molybdenum phosphide (MoP) (space group Cmcm, no. 63) / PET-MAD-S 1.6 (machine-learned potential) (remark: without LO-TO splitting) / maximum zone-center phonon frequency (no LO-TO splitting): 452 cm^-1 [experiment: MoP (P-6m2): highest zone-centre phonon 409 cm⁻¹ (single crystal, Raman at room temperature)]
CaBi2TiO6 (space group R3, no. 146), under 6 GPa pressure / AM05 / volume: 13.2 Å³/atom
ScCuTe2 (space group P-421m) / GW (G0W0@r2SCAN) / computed band gap: 0.98 eV
ZrTiNi2Ge4 (space group P4mm, no. 99) / r2SCAN / lowest zone-center optical phonon frequency (negative if imaginary): 96.01 cm^-1
Sr2Zn (space group I4/mcm, no. 140) / PET-MAD-S 1.6 (machine-learned potential) / volume: 38.9 Å³/atom
GdTeSe2O (space group P4/nmm, no. 129) / SevenNet-l3i5 (machine-learned potential) / second-order elastic constant C44: 13.76 GPa / Poisson's ratio ν_H in the Hill approximation: 0.336 / longitudinal sound velocity v_l (polycrystalline): 3.639 km s⁻¹ / transverse acoustic velocity v_T in polycrystalline form: 1.808 km s⁻¹ / elastic-constant Debye temperature T_D: 212.7 K
CrWMo2Pt8 (space group I4/mmm) / r2SCAN / ΔE_f: -0.32 eV atom⁻¹
Nb11Fe (space group Immm) / PBEsol / elastic-constant Debye temperature T_D: 265.9 K
Heusler ScCu2Al / r2SCAN+SOC / ΔE_f: -0.45 eV atom⁻¹
In2Ga3P3Te3 (space group Pmm2, no. 25) / MS0 / volume: 26.8 Å³/atom
Ga4AlN4As (space group Imm2, no. 44) / r2SCAN / ΔE_f: -0.58 eV atom⁻¹
LiAuO2 (space group Cmcm, no. 63) / revTPSS / computed band gap: 1.04 eV
Zr2Co2Ag (space group C2/m, no. 12) / HSE06 (remark: doubtful: it relaxed to a cell whose proportions differ from the given one's by over 8%) / near-Fermi-level density of states (DOS, window half-width ≈ 0.4 eV): 0.538 states/eV per atom / spin polarisation in the vicinity of the Fermi level: -2.66 % / maximum local spin moment: 1.702 μB
HfRh2Ni (space group P4/mmm, no. 123) / HSE06 / lowest zone-center optical phonon frequency (negative if imaginary): 137.9 cm^-1
Cu2InGaS4 (space group I-4, no. 82) / r2SCAN / lowest zone-center optical phonon frequency (negative if imaginary): 72.70 cm^-1 / mean electronic dielectric constant ε_∞: 5.793 / long-wavelength refractive index n_∞ averaged over polarisation directions: 2.407 / refractive index difference n_e − n_o: -0.035
CdMg4S4Se (space group I-4m2), -3% biaxial strain in the (110) plane / HLE17 / computed min. direct gap: 3.570 eV
TiIrRhGa (space group I-4m2, no. 119) / AM05 / near-Fermi-level density of states (DOS, window half-width ≈ 0.2 eV): 0.266 states/eV per atom / average Fermi velocity: 6.710 10⁵ m/s
La2MnCoSi6 (space group Amm2, no. 38), -0.75% biaxial strain parallel to (001) / r2SCAN / longest Si–neighbour distance in the first coordination sphere: 2.300 Å / strain component in the direction normal to (001): 0.524 %
RbAgPbF6 (space group P312, no. 149), using the CsAgPbF6 cell parameters / PBEsol / lowest zone-center optical phonon frequency (negative if imaginary): 42.22 cm^-1
Ba2IrO4 (space group I4/mmm, no. 139), under uniaxial strain of -1.5% in the [110] direction / TM / computed band gap: 0.00 eV [experiment: Ba2IrO4 (I4/mmm): band gap 0.11 eV (film, 295 K, optical absorption edge)]
NbIr2 (space group I4/mmm, no. 139) / PBEsol / volume: 15.5 Å³/atom
Ga4P3As (space group P-43m) / r2SCAN / volume: 20.8 Å³/atom
body-centered cubic lithium metal, under uniaxial strain of -1.2% in the [001] direction / PET-OMAD-S (machine-learned potential) / volume: 20.2 Å³/atom [experiment: unstrained Li (Im-3m): volume 21.63 Å³/atom (293 K, diffraction)]
CdGaBiTe (space group R3m) / PET-OMAD-S (machine-learned potential) / ΔE_f: -0.14 eV atom⁻¹